First-principles data

When Cu4MnTe4 (space group #121) is calculated with PET-OMat-S (machine-learned potential), the volume is 23.7 Å³/atom.
We ran MACE-MPA-0+D3(BJ) (machine-learned potential) on Rb2K4SbBi (space group Amm2) and found that its volume is 44.5 Å³/atom.
When CaSnSeS (space group #119) is calculated with r²SCAN, the volume is 25.4 Å³/atom.
We ran GGA-PBEsol on Ir3Zn (space group #139) and found that its volume is 13.8 Å³/atom.
We ran SevenNet-0 (machine-learned potential) on Y2Mn3FeGe4 (space group #21) and found that its volume is 16.8 Å³/atom.
We ran r²SCAN on PbTi2O5 (space group #59) and found that its volume is 13.7 Å³/atom.
When SnGeSe4 (space group #10) is calculated with r2SCAN+D3(BJ), the volume is 24.6 Å³/atom.
We ran GGA-PBEsol on FeIn3 (space group #136) and found that its volume is 20.3 Å³/atom.
We ran GGA-PBEsol on Sr5Ta4O15 (space group #164) and found that its volume is 13.2 Å³/atom.
When Nb2CoIrPb2 (space group #115) is calculated with HISS, the volume is 19.0 Å³/atom.
We ran GGA-PBEsol on InGaB3Sb5 (space group #8) and found that its volume is 22.4 Å³/atom.
We ran GGA-PBEsol on Zr5NiPt2 (space group #115) and found that its volume is 18.2 Å³/atom.
When Cs2OsCl5Br (space group #107) is calculated with GGA-PBEsol, the volume is 29.7 Å³/atom.
When Ca2AgCu2 (space group C2/c) is calculated with r2SCAN+rVV10, the volume is 20.9 Å³/atom.
We ran r²SCAN on Zr3Ir2PdAl3 (space group P-62m) and found that its volume is 17.4 Å³/atom.
When CrRh3 (space group #187) is calculated with GGA-PBEsol, the volume is 13.0 Å³/atom.
We ran HSE on MgCd3STe3 (space group R3m) and found that its volume is 32.3 Å³/atom.
When TaMoB (space group #63) is calculated with r2SCAN+rVV10+SOC, the volume is 12.7 Å³/atom.
We ran GAM on Zr2Nb2Ta4Si3Ge (space group #107) and found that its volume is 17.0 Å³/atom.
When titanium digermanide (TiGe2) (space group #11) is calculated with r²SCAN, the volume is 16.1 Å³/atom. When TiGe2 (Fddd) is measured, the volume is 15.97 Å³/atom (diffraction).
We ran r²SCAN on Nb4Co4SiGe3 (space group #215) and found that its volume is 15.0 Å³/atom.
We ran r²SCAN on nickel(II) telluride (NiTe) (space group #160) and found that its volume is 19.1 Å³/atom. Experimentally, NiTe (P63/mmc) has a volume of 18.15 Å³/atom (diffraction).
When Hg2Zn3Se5 (space group #44) is calculated with SevenNet-0 (machine-learned potential), the volume is 26.4 Å³/atom.
We ran MACE-MPA-0 (machine-learned potential) on FeCoNi8 (space group P4/m) and found that its volume is 11.0 Å³/atom.
When Mg3Y3PdAgAl (space group #174) is calculated with r²SCAN, the volume is 23.0 Å³/atom.
We ran SevenNet-l3i5+D3(BJ) (machine-learned potential) on Te2Se (space group #186) (remark: doubtful: it relaxed to a cell whose proportions differ from the given one's by over 8%) and found that its volume is 28.0 Å³/atom.
We ran SCAN+rVV10 on Ta4Se5S3 (space group #8) and found that its volume is 21.5 Å³/atom.
We ran r²SCAN on Cu5Zn2Al (space group I4/mmm) and found that its volume is 12.3 Å³/atom.
When K3Ag3Sb2 (space group R-3m) is calculated with DFT-LDA, the volume is 27.9 Å³/atom.
We ran r²SCAN on Ca3Mg2Ag (space group #123) and found that its volume is 29.0 Å³/atom.
We ran GGA-PBEsol on MnFeCo4Pd2Ni8 (space group #69) and found that its volume is 11.1 Å³/atom.
When ZrOHBr (space group #160) is calculated with r2SCAN+D3(BJ), the volume is 14.6 Å³/atom.